Simulation summary

At the revTPSS level, wurtzite AlAs [P63mc] shows a theoretical band gap of 1.8 eV. When AlAs (F-43m) is measured, the band gap is 2.16 eV (298 K).

According to HSE06@PBE, RbNaH$_{2}$O$_{2}$ [Pm] has a theoretical band gap of 4.3 eV.

At the r2SCAN level, ZrTiNbN$_{3}$ [Imm2] (-0.8% biaxial strain in the (001) plane) shows a theoretical band gap of 0.0 eV.

According to PBE+D3, RbKBrI [P4/mmm] has a theoretical band gap of 3.9 eV.

At the HSE06@PBE level, hexagonal Li$_{3}$Sb shows a theoretical band gap of 1.0 eV. As measured, it has a band gap of 1.0 eV (hexagonal, n-type).

At the HSE06 level, BaSrTi$_{2}$O$_{6}$ [Amm2] shows a theoretical band gap of 3.5 eV. Measurements on Ba0.5Sr0.5TiO3 (alloy, Pm-3m) find an optical gap of 3.05 eV (film, spin-coated at 5500 rpm on Si, annealed at 850 C, Tauc plot from reflectance).

At the LDA level, BaSrSi4 [P2/m] (-0.75% biaxial strain in the (010) plane) shows a theoretical band gap of 0.0 eV.

According to PBEsol, Ir$_{5}$CoSi$_{2}$Ge [Pm] has a theoretical band gap of 0.0 eV.

At the r2SCAN level, Sn$_{2}$SeTe [R-3m] (on the lattice of Pb2SeTe) shows a theoretical band gap of 0.0 eV.

According to r2SCAN, Sn$_{2}$STe [P4/mmm] has a theoretical band gap of 0.0 eV.

At the revPBE level, Ru2SnSeS2 [Pc] shows a theoretical band gap of 0.0 eV.

According to PBE0@PBE, MoSeTe [R3m] (+4.5% shear strain between [1-100] and [0001]) has a theoretical band gap of 1.6 eV.

At the PBE0 level, Y$_{3}$ScO$_{6}$ [R3] shows a theoretical band gap of 6.9 eV.

According to revPBE, cubic GaN (+1% uniaxial strain along [111]) has a theoretical band gap of 1.3 eV. Experiment gives unstrained GaN (zincblende, F-43m) a band gap of 3.3 eV (0 K, direct).

At the PBE0@PBE level, GeSi$_{4}$ [Cm] (-0.5% biaxial strain in the (100) plane) shows a theoretical band gap of 1.7 eV. As measured, Si0.8Ge0.2 (alloy, amorphous) has an optical gap of 1.62 eV (film, hydrogenated (a-Si1-xGex:H), glow discharge).

At the PBE+D3(BJ) level, Ga$_{3}$Al$_{3}$As$_{2}$PSb$_{3}$ [P31m] (P31m order with 33% unlike pairs) (remark: doubtful: the gap is so narrow that the bands may be crossed or inverted) shows a theoretical band gap of 0.1 eV.

According to HSE06@PBE, InAlP$_{2}$ [P3m1] has a theoretical band gap of 2.2 eV. When Al0.5In0.5P (alloy, F-43m) is measured, the smallest direct gap is 2.61 eV (film, 6e+17 carriers per cm³, p-type cladding layer in laser structure, photoreflectance).

At the GW (G₀W₀@PBE) level, 1T-HfSe$_{2}$ [P-3m1] shows a theoretical band gap of 0.9 eV. Experiment gives it a band gap of 1.13 eV (1T octahedral layered).

According to PBEsol, Ta$_{5}$MoC$_{3}$N$_{3}$ [P3m1] (-2% uniaxial strain along [11-20]) has a theoretical band gap of 0.0 eV.

At the PBEsol level, InSb [P63mc] (on the lattice of GaSb) shows a theoretical band gap of 0.5 eV. Experimentally, unstrained InSb (ZnS type, F-43m) has a band gap of 0.17 eV (298 K).

According to GFN1-xTB (tight binding), GeSiC$_{2}$ [P-4m2] (-0.75% biaxial strain in the (001) plane) has a theoretical band gap of 2.2 eV.

According to PBE, LaScAl$_{2}$O$_{6}$ [P-3m1] has a theoretical band gap of 3.5 eV.

At the PBE level, scheelite SrWO$_{4}$ [I4$_{1}$/a] (+3.6% uniaxial strain along [001]) shows a theoretical band gap of 4.5 eV.

According to PBEsol, TiNbO$_{4}$ [Pmma] (-2.25% uniaxial strain along [010]) has a theoretical band gap of 0.0 eV.

At the HSE06@PBE level, HfSnO$_{4}$ [I4$_{1}$/a] shows a theoretical band gap of 4.8 eV.

At the GFN1-xTB (tight binding) level, WMoSSe$_{3}$ [P3m1] (+1.5% biaxial strain in the (0001) plane) shows a theoretical band gap of 0.5 eV.

At the PBE level, a 2D slab of TaSe$_{2}$ (-2% biaxial strain in its plane) shows a theoretical band gap of 0.0 eV.

According to PBE0@PBE, Si$_{2}$N$_{2}$O [Cmc2$_{1}$] (+2% uniaxial strain along [100], other dimensions held) has a theoretical band gap of 7.1 eV.

At the LAK level, vacancy-ordered double perovskite Rb2WCl6 [Fm-3m] shows a theoretical band gap of 0.0 eV.

According to mBJ, SnGeO$_{4}$ [Cmmm] has a theoretical band gap of 2.6 eV.

At the PBEsol level, C16 Zr$_{2}$Fe (+3.38% shear strain between [001] and [110]) shows a theoretical band gap of 0.0 eV. Experimentally, unstrained Zr2Fe (C16, I4/mcm) has a band gap of 0 eV (a metal, no gap).

According to TPSS, Al$_{3}$AsSb$_{2}$ [P-4m2] (+1.5% uniaxial strain along [001]) has a theoretical band gap of 0.9 eV.